First-principles data

r2SCAN run on tetragonal barium metaniobate (P4) finished: density = 5.47 g/cm³, energy above competing phases = 21 meV/atom, cohesive energy = 6.65 eV/atom [measured: BaNb2O6 (phase not stated): density 5.44 g/cm³]
r2SCAN+rVV10 run on RbSbB6O12 (R-3c) finished: formation energy = -2.43 eV/atom
r2SCAN run on PbSb2O6-type strontium metaantimonate finished: density = 5.42 g/cm³, energy above competing phases = -104 meV/atom, cohesive energy = 4.74 eV/atom
HSE06 run on monoclinic K3VO(CO3)(O2)2 (Cm) finished: theoretical least direct gap = 4.24 eV
the Bethe-Salpeter equation (on r2SCAN's bands) run on triclinic Tl3In2F7 (P1) finished: binding energy of the lowest singlet exciton by the Bethe-Salpeter equation = 0.652 eV, height of the first bright exciton above the lowest singlet = 0.000 meV, total oscillator strength of the first bright exciton = 1.00 per nm³, best-polarised oscillator strength of the first bright exciton = 3.0 per nm³, height of the lowest singlet exciton above the lowest triplet = 637.8 meV
r2SCAN run on Ca5Ti2Sb6 (Pbam) finished: electronic permittivity = 11.96, lowest optical vibration at Γ = 42 cm⁻¹, highest vibration at Γ, with the longitudinal shift = 289 cm⁻¹
r2SCAN+rVV10 run on orthorhombic Na2CuAlSb2 (Ibam) finished: density = 4.53 g/cm³, energy above competing phases = 39 meV/atom, cohesive energy = 2.98 eV/atom
PBEsol run on monoclinic Ag4TeSeS6 (Cm) finished: volume = 21.3 Å³/atom
r2SCAN run on orthorhombic ScSbS3 (Pnma) finished: theoretical band gap = 1.46 eV
r2SCAN run on tetragonal ferrous selenide (P4/nmm) finished: magnetic moment = 0.00 μB/atom
r2SCAN run on CaSiF6 (R-3) finished: static dielectric constant = 4.5
r2SCAN+rVV10 run on monoclinic NaGeBr3 (Cc) finished: density = 3.70 g/cm³, cohesive energy = 2.97 eV/atom
r2SCAN run on monoclinic SrCa2PN (Cc) finished: magnetic moment = 0.00 μB/atom
r2SCAN run on orthorhombic TiMnGe (Pnma) finished: spin polarisation of the current = 0.0 %, lowest plasma frequency of any direction = 0.75 eV, highest plasma frequency of any direction = 1.23 eV, resistivity times mean free path = 90.0 10⁻¹⁶ Ω m², resistivity times mean free path, along the best axis = 65.1 10⁻¹⁶ Ω m², resistivity times mean free path, along the worst axis = 144.5 10⁻¹⁶ Ω m²
r2SCAN run on rhombohedral K4BeAs2 (R-3m) finished: volume = 34.3 Å³/atom [measured: volume 34.33 Å³/atom (diffraction)]
r2SCAN+rVV10 run on tetragonal Sc2Cu (I4/mmm) finished: magnetic moment = 0.00 μB/atom